Simulation summary

PBE gives the (110) surface of zincblende gallium nitride (#216) (4.8 Å slab) an electron affinity χ of 4.35 eV. In the lab, GaN (P63mc) shows an electron affinity of 4.1 eV.

HSE06@PBE gives the (100) surface of aluminum tantalate (AlTaO4) (#12) (11.6 Å slab) an electron affinity χ of 3.04 eV.

PBEsol predicts that the (110) surface of zincblende indium arsenide (#216) (4.3 Å slab) has an electron affinity χ of 3.60 eV. In experiments on the (110) surface of InAs (F-43m), the electron affinity is 4.9 eV (single crystal, (110) face, photoelectric threshold minus gap).

PBEsol gives the (11-20) surface of In3PSb2 (#156) (6.7 Å slab) an electron affinity χ of 4.52 eV.

HSE06@PBE predicts that the (001) surface of HfZrO4 (P21/m) (21.4 Å film) (remark: doubtful: the cells may differ in a second way, such as a distortion that only some of them made, so their differences needn't come from the stated change) has an electron affinity χ of 1.41 eV.

PBE+D3 gives a 2D form of BiSbSeTe2 (#12) (1L) an electron affinity χ of 4.36 eV.

rev-vdW-DF2 gives a 2D form of SnPtS2Se2 an electron affinity χ of 4.83 eV.

HSE06@PBE predicts that a 2D form of Zn3PbSi2Cl18 has an electron affinity χ of 5.93 eV.

PBEsol predicts that the (111) surface of potassium telluride (K2Te) (#225) (14.3 Å slab) has an electron affinity χ of 1.54 eV.

optB88-vdW predicts that a 2D form of Ga3P3H2 (#160) (1L) (remark: doubtful) has an electron affinity χ of 2.47 eV.

BLYP gives the point defect V_Te^× (next to 6 Sb) in a sheet of GST124 (GeSb2Te4) (28-atom supercell) (remark: doubtful) an electron affinity χ of 4.07 eV.

LAK gives a 2D form of ZrSnS4 an electron affinity χ of 6.17 eV.

PBEsol predicts that the (010) surface of ordered Cd0.5Zn0.5O (#8) (5.1 Å slab) has an electron affinity χ of 4.80 eV.

HSE06 gives the (100) surface of ordered Ga0.8Al0.2Sb (#44) (4.3 Å slab) an electron affinity χ of 3.67 eV.

rev-vdW-DF2 predicts that a sheet of Hf2ZrSSe5 (Cm) (1 layer) has an electron affinity χ of 5.20 eV.

rev-vdW-DF2 predicts that a 2D form of platinum disulfide (PtS2) (#164) (4-layer slab) has an electron affinity χ of 5.03 eV.

r2SCAN+D3(BJ)-ATM gives the (100) surface of orthorhombic perovskite strontium hafnate (#62) (8.7 Å slab) an electron affinity χ of 1.95 eV.

PBEsol+D3 predicts that a 2D form of ordered GaTe0.5Se0.5 (#160) (2-layer slab) (remark: doubtful) has an electron affinity χ of 3.86 eV.

PBEsol gives a 2D form of boron nitride (BN) (with +1.6% equibiaxial strain applied in the sheet plane) an electron affinity χ of 1.42 eV.

r2SCAN gives a 2D form of orthorhombic tin monoselenide (#62) (1L) an electron affinity χ of 3.22 eV. In experiments on SnSe (orthorhombic (GeS-type, Pnma)), the electron affinity is 4.03 eV ((100) face, photoemission plus optical absorption).

revPBE gives a (110) surface slab of zinc oxide (ZnO) (about 10 Å thick, with cadmium in place of the outermost zinc) an electron affinity χ of 4.66 eV.

HSE06@PBE predicts that the (110) surface of zincblende zinc selenide (#216) (11.9 Å slab) has an electron affinity χ of 3.66 eV. In experiments on it, the electron affinity is 4.12 eV ((110) face, photoemission ionisation energy minus band gap).

PBEsol gives the (010) surface of Ga3PAsSb (#8) (4.1 Å slab) an electron affinity χ of 3.76 eV.

PBEsol predicts that the (110) surface of tetragonal GeS2 (I-42d) (13.8 Å film) has an electron affinity χ of 4.67 eV.